monoclinic HfCaGe₂O₇ in C2, no. 5, hole carriers | r2SCAN with spin–orbit coupling | thermopower at 900 K for a doping level of 1e+18 cm⁻³ 821 μV K⁻¹ | thermopower at 900 K for a doping level of 1e+19 cm⁻³ 623 μV K⁻¹ | thermopower at 900 K for a doping level of 1e+20 cm⁻³ 425 μV K⁻¹ | thermopower at 900 K for a doping level of 1e+21 cm⁻³ 229 μV K⁻¹
tetragonal CuUPO in P4/nmm, no. 129 | r2SCAN | average volume per atom 15 Å^3/atom [experiment: volume = 14.70 Å³/atom (153 K, diffraction)]